LAK gives SnPb4Se5 (#139) ((001) in-plane biaxial strain of +1%) a calculated band gap of 0.78 eV.
SCAN predicts that AlYLa2O6 (#156) has an electron band mass of 0.63 mₑ.
PET-MAD-S 1.6 (machine-learned potential) gives HfSiC2 (#156) ((11-20) in-plane biaxial strain of -0.5%) a strain energy Es of 0.754 meV/atom and a mean biaxial stress (tension positive) of -1.874 GPa.
PBE+U predicts that Co2NF (#160) (remark: doubtful) has a D(E) averaged from about 0.2 eV below to about 0.2 eV above EF of 0.321 states/eV per atom and an electron spin polarization in an energy window around EF of 49.79 %.
PBEsol gives a sheet of SnTiSe4 (under an in-plane biaxial strain of +3.2%) an average nearest-neighbor distance ⟨dNN⟩ of 2.605 angstrom, a height difference Δz between the highest and lowest atoms of 3.045 angstrom, a shortest bond length from Sn to its first coordination sphere of 2.710 angstrom and a distance from tin to the furthest atom in its first coordination sphere of 2.778 angstrom.
r2SCAN predicts that BiHfBaNaO6 (#216) (-1.5% uniaxial deformation along [110]) has an atomic volume of 14.1 Å3/atom.
In the lab, SrSnO3 (Pnma) at ambient pressure shows a volume of 13.07 Å³/atom (diffraction). RPBE gives cubic SrSnO3 (Pm-3m) (at 5 GPa) an atomic volume of 14.0 Å3/atom.
Tersoff (force field) predicts that ordered Ge0.125Si0.875 (#146) ((0001) in-plane biaxial strain of -1.5%) has a strain energy Es of 4.242 meV/atom and a mean biaxial stress (tension positive) of -2.450 GPa.
PET-OMat-S (machine-learned potential) gives InSc6N7 (#166) (+1.5% uniaxial deformation along [11-20]) a strain energy Es of 2.757 meV/atom and an axial stress under uniaxial loading (tensile positive) of 4.943 GPa.
PBEsol0 gives Hf2SrBaO6 (#121) ((110) in-plane biaxial strain of -2%) a calculated band gap of 6.03 eV.
In experiments on Ta2MgO6 (P42/mnm), the optical gap is 4.28 eV (at an unstated temperature, from the absorption edge in transmission, on a single crystal). HSE06@PBE predicts that trirutile-type Ta2MgO6 has a calculated band gap of 4.81 eV.
PBE gives a sheet of GaSbBr6 (under an in-plane biaxial strain of +1.5%) a strain energy Es of 1.543 meV/atom and an average in-plane stress (tensile positive) of 0.354 N/m.
PBEsol gives ordered MnSe0.5Te0.5 (#123) (remark: not the ground state) a total magnetic moment per atom of 2.28 μB per atom.
PBEsol gives Ni2PdCo (#12) (+2% uniaxial deformation along [100]) a total magnetic moment per atom of 0.86 μB per atom.
PBE gives Sn2Mn4P (#140) an atomic volume of 15.3 Å3/atom.
PBEsol gives L12 Ir3Ta (#221) ((001) in-plane biaxial strain of +1.5%) (remark: without LO-TO splitting) a highest phonon wavenumber at q = 0 (without LO–TO splitting) of 174 cm-1.
PBEsol gives In6P5As (C222) a ΔEf of -0.20 eV per atom.
WC predicts that BiFe2KAs (#107) ((100) in-plane biaxial strain of +2.25%) has a total magnetic moment per atom of 0.81 μB per atom.
PBEsol gives Co3TaTi2 (#8) (-2.4% uniaxial deformation along [001]) a calculated band gap of 0.00 eV.
PBEsol predicts that GaRhMn2 (#123) has a ρ of 8.696 g cm⁻³, an average nearest-neighbor distance ⟨dNN⟩ of 2.596 angstrom, a cell parameter a of 3.072 angstrom, a unit-cell parameter c of 5.717 angstrom and a mean bond length between the Mn site and its 12 nearest neighbours of 2.722 angstrom.
PW91 gives Ti2CaBaO6 (#123) a calculated direct gap Eg,dir of 2.038 eV.
As measured, Sn (I41/amd) has a Young's modulus of 55 GPa (298 K). As measured, Sn (body-centred tetragonal, I41/amd) has a shear modulus of 19 GPa. PBE predicts that Sn (Pm-3m) has a D(E) averaged from about 0.4 eV below to about 0.4 eV above EF of 0.582 states/eV per atom, a Hill-averaged shear modulus GH of 12.73 GPa, a VRH-averaged elastic modulus E of 35.00 GPa and an ω_max(Γ) of the simulation cell of 108.7 cm-1.
PBE predicts that PtIrMoW (#25) has a D(E) averaged from about 0.2 eV below to about 0.2 eV above EF of 0.507 states/eV per atom and an average vF of 5.320 10⁵ m/s.
r2SCAN gives NiCoGeSi (#11) a D(E) averaged from about 0.2 eV below to about 0.2 eV above EF of 0.292 states/eV per atom.
PBEsol gives Pd3CoFe3 (#44) (keeping the Fe3CoNi3 lattice) a total magnetic moment per atom of 1.29 μB per atom.
PET-OMAD-S (machine-learned potential) gives TaMoC2 (P-3m1) a ΔEf of -0.20 eV per atom.
LDA predicts that Cu2GaAlO4 (P-3m1) (remark: doubtful) has a directionally averaged hole effective mass (harmonic mean) of 2.137 mₑ.
rVV10 predicts that GaSbTe3 (#160) (remark: doubtful: it includes the strain energy of another functional's geometry) has a ΔEf of -0.09 eV per atom.
In experiments on MgO (phase not stated), the band gap is 7.8 eV (bulk value, approximate). HSE06 gives wurtzite MgO (P63mc) a calculated band gap of 5.09 eV.
PBEsol predicts that LaYGa2O6 (R32) has an electron band mass of 0.51 mₑ.
PET-OMat-S (machine-learned potential) gives NbScGe2Te2 (#99) an atomic volume of 21.1 Å3/atom.
rigid-ion Morse (force field) predicts that ordered Ge0.75Si0.25O2 (#65) ((100) in-plane biaxial strain of +0.5%) has an atomic volume of 9.2 Å3/atom.